* CrI$_2$ (P2$_1$), -3% [100] uniaxial strain: DFT-LDA magnetization M 0.00 μB/atom
* NiCo5Pd2 (P3m1), +3% biaxial strain in the (0001) plane, other dimensions held: r²SCAN magnetization M 1.30 μB/atom
* HFeO$_2$ (Pmn2$_1$): rSCAN magnetization M 0.25 μB/atom
* CrNi$_3$Tl$_2$Se$_4$ (P-4m2), +1% [001] uniaxial strain: GGA-PBE magnetization M 0.22 μB/atom
* CrNbO$_4$ (I-4m2), +1% biaxial strain parallel to (110): LDA+U magnetization M 0.50 μB/atom
* ordered GdGa$_{0.5}$Al$_{2.5}$ (Cmcm): PBE+U magnetization M 1.81 μB/atom
* CsLiCoF$_4$ (P4/mmm), at 4.5 GPa: GGA-PBE (remark: doubtful) magnetization M 0.00 μB/atom
* ZnFeO$_2$ (Pmmm): GGA-PBE magnetization M 0.00 μB/atom
* PdMnO$_3$ (Pmma): r²SCAN magnetization M 0.00 μB/atom
* PdFe (Pm-3m): DFT-LDA magnetization M 1.66 μB/atom; vs experiment: PdFe (alloy, Fm-3m): saturation moment per atom 1.685 μB (magnetic induction)
* MnNbAs$_2$ (P-3m1): GGA-PBEsol magnetization M 0.77 μB/atom
* Bi2FeAlO6 (C2/m), at 8 GPa: HSE03 (remark: doubtful: the k-mesh, or the interpolation on it, may be too coarse) magnetization M 0.19 μB/atom
* CrVO$_3$ (R3c), under biaxial strain of +1% in the (0001) plane, other dimensions fixed: GGA-PBEsol magnetization M 0.20 μB/atom
* MnTe2 (Pa-3): r²SCAN magnetization M 1.11 μB/atom
* LiHgCrF$_6$ (P-31c): PBE+U magnetization M 0.33 μB/atom
* V$_2$Sn$_3$S$_8$Se$_2$ (P3m1), +3% biaxial strain parallel to (0001): PBE+D3(BJ) magnetization M 0.15 μB/atom